Simulation summary

With DFT (PBE), we obtain for zinc-blende ZnSe in F-43m a unit cell dimension a of 5.737 Å, a density of 5.079 g/cm3, a mean NN distance of 2.484 Å and a shortest interatomic distance of 2.484 Å. When it is measured, a = 5.67 Å (zincblende, 300 K) and the density is 5.266 g/cm³. Calculations on Cu substituting for Li (CuLi) in AuLiGa in No. 216 (dopant: Cu, 25%) with DFT (PBEsol) yield a unit cell dimension a of 5.984 Å, an average distance from the impurity site to the 4 nearest atoms of 2.574 Å and a relative change in volume per atom of -1.274 %. With DFT (r2SCAN), we obtain for C substituting for N (CN) (site 2 of 5) in Ga₆N₅P in No. 8 (dopant: C, 10%) a unit cell dimension a of 17.42 Å, a unit-cell edge length b of 3.221 Å, a unit-cell edge length c of 5.423 Å, an average distance from the impurity site to the 4 nearest atoms of 1.935 Å and a relative change in volume per atom of 0.337 %. Calculations on L10-ordered PtFe with DFT (PBEsol) (remark: not the ground state) yield a unit cell dimension a of 2.700 Å and a unit-cell edge length c of 3.653 Å. As measured, it has a = 2.724, c = 3.72 Å (X-ray diffraction).